[r²SCAN] Li3Al2 in R-3m: cohesive energy = 2.58 eV atom⁻¹
[revPBE+D3] O'3-sodium nickelate in C2/m: volume per atom = 9.9 A^3/atom; vs expt.: volume = 9.98 Å³/atom (diffraction)
[B3LYP] thallium arsenic selenide (Tl3AsSe3) in R3m (remark: it relaxed far from the starting structure): volume per atom = 36.7 A^3/atom; vs expt.: volume = 28.50 Å³/atom (diffraction)
[r2SCANh] CaCl2-type calcium dibromide in Pnnm: length of lattice vector a = 6.587 Å, cell length b = 6.931 Å, unit-cell edge length c = 4.338 Å; vs expt.: a = 6.584, b = 6.871, c = 4.342 Å (diffraction, on the paper's own axes)